{"formula": "HfSi(111) slab", "sg": "Pnma", "case": "outer planes as cut: Hf/Si/Hf/Si at depths of 0.0/0.3/0.4/1.1 Å, axes: 6.9 × 3.8 × 5.2 Å", "xc": "r2SCAN+rVV10//rev-vdW-DF2", "remark": "not checked against measurements", "vacuum work function [eV]": 3.6}
{"formula": "NiAl(201) slab", "sg": "Pm-3m", "case": "off-axis (100) (Al termination), non-reconstructed, step termination of second-lowest PBEsol energy at midpoint μ, min. coordination 6 at Al, aluminum surplus of 0.5 atoms/period after accounting for bulk and terraces", "xc": "RPBE on rescaled PBEsol geometries", "remark": "not checked against measurements", "vacuum work function [eV]": 4.3, "experiment": "NiAl (CsCl structure (B2), Pm-3m): work function 4.81 eV ((110) face, photoemission low-energy cutoff)"}